According to SevenNet-0 (machine-learned potential), ScRbO2 in P63/mmc (at p = 3 GPa) has a volume of 15 Å³/atom. As measured, ScRbO2 (P63/mmc) at ambient pressure has a volume of 14.63 Å³/atom (diffraction).
According to r2SCAN, Al2PBi in I-42d has a volume of 26 Å³/atom.
At the LDA level, AgYSe2 in C2/m ((010) biaxial strain, ε = -1%) shows a volume of 24 Å³/atom.
According to r2SCAN-L, Hf2NiIr in Fm-3m has a volume of 17 Å³/atom.
At the r2SCAN level, Al2Ga5P3Sb4 in R3m (at p = 4.5 GPa) shows a volume of 24 Å³/atom.
According to TM, Hg3LaSi in Fmm2 has a volume of 23 Å³/atom.
According to PBEsol, Ru2LaSi2B in P4/mmm has a volume of 15 Å³/atom.
According to r2SCAN+SOC, Zn3SiGe2P6 in C2 has a volume of 20 Å³/atom.
According to PBEsol, GaZnTaHf in I-4m2 has a volume of 16 Å³/atom.
According to HSE06, Cu2CdGeS2Se2 in Fmm2 (-2.4% biaxial strain in the (001) plane) has a volume of 21 Å³/atom.
According to rSCAN, Nb3N2 in R-3c has a volume of 12 Å³/atom.
At the r2SCAN+SOC level, PtRu in Pm-3m shows a volume of 15 Å³/atom.
At the HSE06 level, SnCoAg2 in P63/mmc (remark: doubtful) shows a volume of 19 Å³/atom.
According to PET-OMat-S (machine-learned potential), Ru2Al3 in I4/mmm (-1% uniaxial strain along [100]) has a volume of 14 Å³/atom.
According to LDA, Cu3AsSe4 in P-43m has a volume of 21 Å³/atom.
At the r2SCAN level, La2C in P-3m1 shows a volume of 28 Å³/atom.
At the HSE06 level, Co5Mn in P-62m (remark: doubtful: it relaxed to a cell whose proportions differ from the given one's by over 8%) shows a volume of 13 Å³/atom.
At the PBEsol level, RhTiAs in F-43m (+2% uniaxial strain parallel to [111]) shows a volume of 17 Å³/atom. Experiment gives unstrained RhTiAs (Pnma) a volume of 14.88 Å³/atom (diffraction).
At the HISS level, In7N2P4As in R3m (-2.25% uniaxial strain parallel to [11-20]) shows a volume of 22 Å³/atom.
At the PBEsol level, Rh2IrMg6 in P-3m1 shows a volume of 16 Å³/atom.
According to OFR2, ordered Sc2Te0.5Se2.5 in C2 has a volume of 25 Å³/atom.
According to HSE12, Co3RhPd in Cmmm (remark: doubtful: the cell isn't fully relaxed) has a volume of 13 Å³/atom.
According to r2SCAN, Ga7As5Sb2 in I-4m2 has a volume of 24 Å³/atom.
At the OFR2 level, ordered W0.5Mo0.5Pt2 in P4/mmm (+1.6% uniaxial strain parallel to [001]) shows a volume of 15 Å³/atom.